Calculated properties

With DFT (PBEsol), we obtain for the (11-20) surface of AlB4As5 [R3m] (7.0 Å film) a surface energy γ of 1.1 J m-2. With PBE+D3(BJ), we obtain for a (0 0 1) slab of periclase (MgO) (8.5-Å-thick slab) (remark: doubtful: it includes the strain energy of another functional's geometry) a surface energy γ of 1.4 J m-2. Experimentally, it has a surface energy of 1.2 J/m² ((001) face, extrapolated to 0 K). Calculations on a freestanding sheet of ordered Zn0.75Cd0.25Cl2 [R-3m, No. 166] (2 ML) with DFT (LDA) yield a VBM depth below vacuum of 7.9 eV. With DFT (PBEsol), we obtain for neutral antisite molybdenum on the selenium sublattice in a sheet of MoSe2 (biaxial strain ε_∥ = -1%, cell size 36 atoms) (remark: doubtful) an electron affinity of 4.5 eV. Calculations on TaAl12 [Im-3, No. 204] with DFT (PBE) yield a polycrystalline longitudinal elastic wave velocity v_l of 5.517 km/s, a polycrystalline shear wave velocity of 2.486 km/s and a Debye temperature Θ_D from the average sound velocity of 322.4 K. Calculations on Cu2TlS2 [I4/mmm] with DFT (PBEsol) yield an average volume per atom of 18 Å^3/atom. Experimentally, Cu2TlS2 (I4/mmm) has a volume of 19.09 Å³/atom (diffraction). Calculations on ordered W0.5Mo0.5 [Cmmm, No. 65] with DFT (PBE) yield an average volume per atom of 16 Å^3/atom. With DFT (r2SCAN), we obtain for a selenium-on-sulfur substitution (next to 3 Cd and 1 Hg) in ordered Cd0.5Hg0.5S [R3m, No. 160] (on 1 of 14 sublattice sites) a unit cell dimension a of 4.195 Å, a unit-cell parameter c of 20.50 Å, an average nearest-neighbor distance at the 4-coordinate dopant site of 2.648 Å and a relative change in mean atomic volume of 0.915 %. Calculations on an aluminum-on-tin substitution in Cd6SnSb [P4/mmm, No. 123] (on 1 of 4 sublattice sites) with PET-OMAD-S (machine-learned potential) yield a substitutional energy of 0.3 eV. With MACE-MPA-0 (machine-learned potential), we obtain for Sr2Pt2Cd [Immm, No. 71] an average volume per atom of 25 Å^3/atom. In the lab, Sr2Pt2Cd (Immm) shows a volume of 24.86 Å³/atom (293 K, diffraction). With DFT (PBE), we obtain for a (1 1 0) slab of sinoite (Si2N2O) (9.4-Å-thick slab) a VBM depth below vacuum of 6.7 eV. Calculations on a sheet of TiS2 [P-3m1] (5 layers) with PBE+D3(BJ) yield a cleaving energy of 0.6 J m-2. With DFT (LDA), we obtain for Ga substituting for Ge (site 2 of 2) in Pt3PdGe2Si2 [Pm] (12.5% Ga) a density of states N(E) averaged over approximately E_F ± 0.4 eV of 0.257 states/eV per atom. With DFT (PBE), we obtain for the (100) surface of CaCo2P2 [I4/mmm] (5.8 Å film) a density of states N(E) averaged over approximately E_F ± 0.2 eV of 0.501 states/eV per atom and a max. atomic spin moment m_s of 0.000 μ_B. Calculations on ordered Mg3Sb1.5As0.5 [Cm, No. 8] with DFT (PBE) (remark: doubtful: the gap is so narrow that the bands may be inverted) yield a directionally averaged hole effective mass (harmonic mean) of 0.142 m₀. With DFT (PBE), we obtain for the ordered W0.8Mo0.2 (0 1 0) surface [Fmmm, No. 69] (9.0-Å-thick slab) a workfunction of 4.8 eV. Calculations on a calcium-on-yttrium substitution in YCoGa5 [P4/mmm, No. 123] (on 1 of 4 sublattice sites) with DFT (PBEsol) yield a density of states N(E) averaged over approximately E_F ± 0.4 eV of 0.342 states/eV per atom. With DFT (PBEsol), we obtain for L10 FePt [P4/mmm] a density of states N(E) averaged over approximately E_F ± 0.2 eV of 0.647 states/eV per atom, a ⟨v_F⟩ of 5.147 10⁵ m/s, a spin polarization near the Fermi level of -34.87 % and a max. atomic spin moment m_s of 2.855 μ_B. In the lab, it shows an ordered moment of 2.8 μB (for Fe, by neutron diffraction, on a bulk sample). Calculations on a (11-20)-oriented film of ordered Cd0.5Zn0.5O (≈8-Å-thick layer, indices in the ordered crystal's lattice basis) with HSE06@PBE yield a computed bandgap of 2.1 eV. With PBE+D3, we obtain for a freestanding sheet of ordered GaTe0.5Se0.5 [P3m1, No. 156] (1-layer) (remark: doubtful) a VBM depth below vacuum of 5.4 eV. Calculations on the R-MnO2 (1 0 0) surface (18.1-Å-thick slab) with DFT (r2SCAN) (remark: not the ground state) yield a max. atomic spin moment m_s of 2.480 μ_B. Calculations on the ordered Sn0.5Si0.5O2 (1 0 0) surface [Pmn2_1, No. 31] (4.4-Å-thick slab) with DFT (PBE) yield a VBM depth below vacuum of 6.7 eV. With PET-MAD-S 1.6 (machine-learned potential), we obtain for a neutral B-on-Li antisite in LiB2C4 [Amm2] (28-atom cell, from the pure elements) a formation energy of 2.0 eV. With DFT (PBEsol), we obtain for a neutral F interstitial in AlF3 [Pm-3m] (32-atom cell) a computed max. energy gap near E_F of 7.131 eV and a computed energy gap between occupied and unoccupied states of 0.000 eV. As measured, undoped AlF3 (R-3c) has a band gap of 11.0 eV (approximate value). With PBE+D4, we obtain for neutral antisite gallium on the aluminum sublattice (site 2 of 3) in GaAl5As6 [C2/m, No. 12] (36-atom supercell) a density of states N(E) averaged over approximately E_F ± 0.4 eV of 0.296 states/eV per atom. Calculations on InCu3O2 [R-3m, No. 166] with DFT (PBEsol) yield a ΔE_f of -0.4 eV atom⁻¹. Calculations on the TaNSe (0 1 0) surface [P2_1/c, No. 14] (8.6-Å-thick slab) with PET-OMat-S (machine-learned potential) yield a surface energy γ of 0.5 J m-2. With DFT (PBE), we obtain for a neutral vacancy on the tellurium sublattice in ordered HfSe1.5Te0.5 [P3m1, No. 156] (24-atom supercell) a density of states N(E) averaged over approximately E_F ± 0.4 eV of 0.303 states/eV per atom. Calculations on Ir2PtNiSi4 [Pm, No. 6] with vdW-DF-C09 yield a density of states N(E) averaged over approximately E_F ± 0.4 eV of 0.213 states/eV per atom. With PBE+D3(BJ), we obtain for neutral interstitial hydrogen in HfTiS2Se2 [P-3m1, No. 164] (24-atom supercell) (remark: doubtful: the average over energy may be far from the value at the Fermi level itself, and can even change the other way) a density of states N(E) averaged over approximately E_F ± 0.4 eV of 0.299 states/eV per atom. With DFT (PBE), we obtain for Be2SeS [P-4m2] a crystallographic density D_x of 3.374 g cm⁻³, a mean distance to the closest neighbouring atom of 2.157 Å, an average bond length from Se to its 4 closest atoms of 2.218 Å and an average bond length from S to its 4 closest atoms of 2.137 Å. With MACE-MPA-0 (machine-learned potential), we obtain for neutral antisite boron on the phosphorus sublattice in B3NP2 [Imm2, No. 44] (30-atom host supercell, chemical potentials taken from the elemental phases) a formation energy of 1.9 eV.